Cd1 Mg3 O8 Zn4 (R-3m, #166) / GGA-PBEsol / ΔHf -1.84 eV per atom
Ge3 N2 O3 (Cmcm, #63) / r²SCAN+rVV10 / average electron effective mass 0.24 m0
(11-20) ordered Hg0.5Zn0.5O surface (P3m1, #156), d_slab = 6.8 Å / GGA-PBEsol / electron affinity 5.10 eV
Co2 Hf1 In1 Sc1 (Cmmm, #65) / MACE-MPA-0 (machine-learned potential) / bulk modulus B0 107 GPa
WMoS3Se (P3m1) / PBE0 / computed maximum gap around the Fermi energy 1.864 eV / computed energy gap between occupied and unoccupied states 1.864 eV
(0001) ordered Si0.5Sn0.5 surface (P-6m2, #187), H-terminated 21.1 Å slab / GGA-PBEsol (remark: doubtful: it includes the strain energy of another functional's geometry) / surface energy referenced to the bulk and molecular H2 0.411 J m-2
Ga4Se3S (P3m1), neutral Se vacancy (site 3 of 3), 32-atom cell / r²SCAN+rVV10 / computed energy gap between occupied and unoccupied states 0.464 eV
ZrO2 (zirconia) (Pca21, #29), neutral oxygen vacancy (4-fold site), supercell of 24 atoms / HSE06@PBE / computed maximum gap around the Fermi energy 3.293 eV / computed energy gap between occupied and unoccupied states 1.964 eV; vs experimental value: undoped ZrO2 (phase not stated): band gap = 5.8 eV
rhombohedral boron nitride, 2D sheet, 2 layers thick / r²SCAN / computed electronic band gap 5.05 eV; vs experimental value: BN (R3m): optical gap = 6.15 eV (film, 1 layer, 4 K, deep-UV reflectance contrast)
(110) Co1 Cu1 Fe2 surface (Pmmm, #47), d_slab = 6.0 Å / DFT-LDA / avg. NN distance rNN 2.391 angstrom / film thickness measured between the outermost atomic centers 4.136 angstrom / shortest interatomic distance d_min 2.339 angstrom
ZrTi4N5 (I4/m) / PET-OMAD-S (machine-learned potential) / ΔHf -1.93 eV per atom
Al3 O6 V1 (R3, #146) / GGA-PBE / maximum site-projected spin moment 1.496 μB
Nb1 Se4 (P4/mcc, #124) / r²SCAN / density of states within about 0.4 eV of the Fermi energy 0.250 states/eV per atom
Al2 Ga4 N5 P1 (P3m1, #156) / r²SCAN / density of states within about 0.4 eV of the Fermi energy 0.043 states/eV per atom
PtSeTe (P3m1), (11-20) surface, 9.8 Å film / GGA-PBE / surface energy per unit area 0.74 J m-2
Al1 As3 Ga1 In1 (P3m1, #156) / GGA-PBE / cell volume per atom 25.6 Å3/atom
Br1 I1 Pb1 (R3m, #160) / r²SCAN / computed minimum vertical band gap 2.790 eV
Al3 As2 Ga2 In1 P4 (Cm, #8) / PET-OMat-S (machine-learned potential) / Voigt–Reuss–Hill shear modulus 40.85 GPa / Hill Young's modulus EH 102.6 GPa / maximum zone-centre phonon frequency ω_max of the modelled cell 408.8 1/cm / enthalpy of mixing ΔH_mix from the Cm end members InGa2Al3As6 and InGa2Al3P6 2.121 meV/atom
cubic Ag2O (Pn-3m) / HSE / computed minimum vertical band gap 1.240 eV; vs experimental value: band gap = 1.4 eV
S2 Sc2 Se1 (I-4m2, #119) / GGA-PBE / computed minimum vertical band gap 0.414 eV
Co1 Mn1 Mo8 Ni4 Pt2 (I4/mmm, #139) / BLYP / density of states within about 0.4 eV of the Fermi energy 0.816 states/eV per atom / spin polarization near the Fermi level 4.24 % / maximum site-projected spin moment 0.964 μB
ordered Sn0.5Si0.5C (P3m1, #156), neutral tin-on-silicon antisite (site 3 of 3), supercell of 36 atoms / DFT-LDA / computed maximum gap around the Fermi energy 0.762 eV / computed energy gap between occupied and unoccupied states 0.762 eV
BaPbSr2Hf4O12 (I4/mmm) / GGA-PBEsol (remark: doubtful: it includes the strain energy of another functional's geometry) / enthalpy of mixing ΔH_mix from the P4/mmm end members BaSrHf2O6 and PbSrHf2O6 -0.488 meV/atom
(010) N2 Sc1 Y1 surface (C2/m, #12), d_slab = 8.3 Å / GGA-PBE / avg. NN distance rNN 2.193 angstrom / film thickness measured between the outermost atomic centers 6.653 angstrom / shortest interatomic distance d_min 2.057 angstrom